{"formula": "TaW2Si6", "sg": "Fmmm", "case": "(001) surface, 6.9 Å film", "xc": "DFT (LDA)", "DOS within ~0.2 eV of EF [states/eV per atom]": 0.554}
{"formula": "thortveitite (Sc2Si2O7)", "sg": "C2/m", "xc": "DFT (PBE)", "shortest interatomic contact [angstrom]": 1.624}
{"formula": "TaNbB2", "sg": "Amm2", "case": "(010) surface, 6.5 Å film", "xc": "DFT (LDA)", "calculated energy band gap [eV]": 0.00}
{"formula": "rutile SnO₂", "sg": "No. 136", "case": "(110) slab, 13.5-Å-thick slab", "xc": "DFT (PBEsol)", "calculated smallest direct gap [eV]": 0.967, "experiment": "SnO2 (P42/mnm): band gap = 3.5 eV (n-type electrode)"}
{"formula": "NiSe", "sg": "No. 129", "case": "2D sheet, 1L", "xc": "PBE+D3(BJ)", "remark": "doubtful", "cleavage energy [J/m^2]": 0.91}
{"formula": "Pt2GeSi", "sg": "Pmn21", "case": "(100) surface, 5.5 Å film", "xc": "DFT (PBEsol)", "vacuum work function [eV]": 4.85}
{"formula": "NbMoS₄", "sg": "No. 8", "case": "2D sheet, number of layers: 2", "xc": "DFT (LDA)", "vacuum work function [eV]": 6.36}
{"formula": "NiZnAl₄", "sg": "No. 97", "case": "(100) slab, 15.1-Å-thick slab", "xc": "MACE-MPA-0 (machine-learned potential)", "surface energy per unit area [J/m^2]": 0.99}
{"formula": "Ga₂AlN₃", "sg": "No. 156", "case": "neutral Ga vacancy (site 1 of 2), 24-atom supercell, elemental reference states", "xc": "DFT (PBE)", "formation energy E_f [eV]": 6.92}
{"formula": "TiTaRu₂", "sg": "No. 225", "xc": "SevenNet-l3i5 (machine-learned potential)", "average volume per atom [Å³ per atom]": 15.4}
{"formula": "CdZnS2", "sg": "P3m1", "case": "(11-20) surface, 4.0 Å film", "xc": "AM05", "ionization energy [eV]": 6.31}
{"formula": "Ag3Sn", "sg": "Pmmn", "case": "(100) surface, 4.8 Å film", "xc": "PW91", "surface energy per unit area [J/m^2]": 0.74}
{"formula": "V3Al", "sg": "Pm-3n", "case": "neutral Al vacancy, 32-atom cell", "xc": "DFT (PBE)", "mean outward displacement of first-shell atoms from the defect site [angstrom]": -0.002, "maximum host-atom displacement [angstrom]": 0.035}
{"formula": "Ni₂AlAs", "sg": "No. 31", "case": "(100) slab, 7.0-Å-thick slab", "xc": "DFT (PBEsol)", "vacuum work function [eV]": 4.72}
{"formula": "Al₂S₃", "sg": "No. 167", "case": "(101̄0) slab, 7.0-Å-thick slab", "xc": "DFT (PBEsol)", "ionization energy [eV]": 6.25}
{"formula": "Heusler Ni₂MnIn", "case": "(110) slab, 8.6-Å-thick slab", "xc": "DFT (PBE)", "average nearest-neighbor distance [angstrom]": 2.532, "geometric slab thickness excluding atomic radii [angstrom]": 7.115, "shortest interatomic contact [angstrom]": 2.480}
{"formula": "K₂SiO₃", "sg": "No. 63", "xc": "HSE06@PBE", "calculated energy band gap [eV]": 6.04}
{"formula": "Rb₂Sn₂O₃", "sg": "No. 166", "case": "Ca replacing Rb (site 1 of 2), 1/8 substitution", "xc": "hybrid DFT (HSE06)", "calculated widest band gap in the vicinity of the Fermi level [eV]": 1.565, "calculated HOMO-LUMO gap [eV]": 0.000, "maximum site-projected spin moment [μB]": 0.150}
{"formula": "HInO₂", "sg": "No. 31", "case": "(100) slab, 10.0-Å-thick slab", "xc": "SevenNet-l3i5 (machine-learned potential)", "surface energy per unit area [J/m^2]": 1.10}
{"formula": "Ga2AsSb", "sg": "P3m1", "case": "Se substituting for As (site 3 of 3), 1 in 9", "xc": "DFT (PBEsol)", "unit cell dimension a [angstrom]": 4.179, "cell length c [angstrom]": 20.49, "mean distance between the dopant and its 4 nearest neighbours [angstrom]": 2.611, "change in average atomic volume [%]": 0.869}
{"formula": "CuNiTe2", "sg": "P-3m1", "xc": "DFT (PBE)", "unit cell dimension a [angstrom]": 4.137, "cell length c [angstrom]": 5.325, "density [g cm⁻³]": 7.943, "average nearest-neighbor distance [angstrom]": 2.680, "shortest interatomic contact [angstrom]": 2.662}
{"formula": "Cd₄TeS₃", "sg": "No. 215", "xc": "DFT (PBEsol)", "Hill shear modulus [GPa]": 16.26, "VRH Young's modulus [GPa]": 44.44, "enthalpy of mixing ΔH_mix from the F4̄3m end members CdTe and CdS [meV atom⁻¹]": 30.13, "Poisson's ratio from the Hill-averaged bulk and shear moduli": 0.366, "polycrystalline longitudinal elastic wave velocity vl [km s⁻¹]": 3.858, "vt (polycrystal) [km s⁻¹]": 1.771}
{"formula": "InF₃", "sg": "No. 167", "xc": "DFT (PBE)", "average volume per atom [Å³ per atom]": 16.4, "experiment": "volume = 15.19 Å³/atom (diffraction)"}
{"formula": "Ge-I", "case": "(001) slab, 8.5 Å thick hydrogen-passivated film", "xc": "DFT (LDA)", "electron affinity [eV]": 3.61}
{"formula": "AuCuSn2", "case": "(010) film, about 11 Å thick ({0001} on the underlying hexagonal axes), with Si for the outermost Sn", "xc": "DFT (r2SCAN)", "DOS within ~0.2 eV of EF [states/eV per atom]": 0.462}
{"formula": "YRe2SiC", "sg": "Cmcm", "xc": "DFT (r2SCAN)", "unit cell dimension a [angstrom]": 3.945, "lattice constant b [angstrom]": 10.86, "cell length c [angstrom]": 7.256, "density [g cm⁻³]": 10.71, "average nearest-neighbor distance [angstrom]": 2.202, "Si–neighbour distance averaged over the 6 closest atoms [angstrom]": 2.482}
{"formula": "Si3Ge2Sn", "sg": "P3m1", "xc": "DFT (PBE)", "ΔHf [eV atom⁻¹]": 0.10}
{"formula": "Bi", "case": "thin (112̄0)-oriented layer, ca. 14 Å thick, outermost bismuth exchanged for germanium", "xc": "DFT (PBE)", "average nearest-neighbor distance [angstrom]": 2.800, "thickness d from the bottommost to the topmost atom [angstrom]": 10.48, "distance from a substituted site to the nearest host atom in the film [angstrom]": 2.848}
{"formula": "vaesite (NiS₂)", "case": "neutral S vacancy, 24-site supercell", "xc": "DFT (PBE)", "DOS within ~0.4 eV of EF [states/eV per atom]": 0.688, "spin polarisation in the vicinity of the Fermi level [%]": -3.59, "cell spin magnetic moment [μB]": 0.507, "maximum site-projected spin moment [μB]": 0.519}
{"formula": "Ti₂NbN₃", "sg": "No. 139", "case": "W replacing Nb, 1/5 substitution", "xc": "DFT (PBEsol)", "DOS within ~0.4 eV of EF [states/eV per atom]": 0.430}
{"formula": "CdZn₃S₂Se₂", "sg": "No. 156", "case": "neutral Cd vacancy, 32-atom supercell, elemental reference states", "xc": "DFT (r2SCAN)", "remark": "doubtful: it includes the strain energy of another functional's geometry", "formation energy E_f [eV]": 2.64}
{"formula": "Ga₂GeSiO₇", "sg": "No. 8", "xc": "DFT (PBE)", "calculated energy band gap [eV]": 3.02}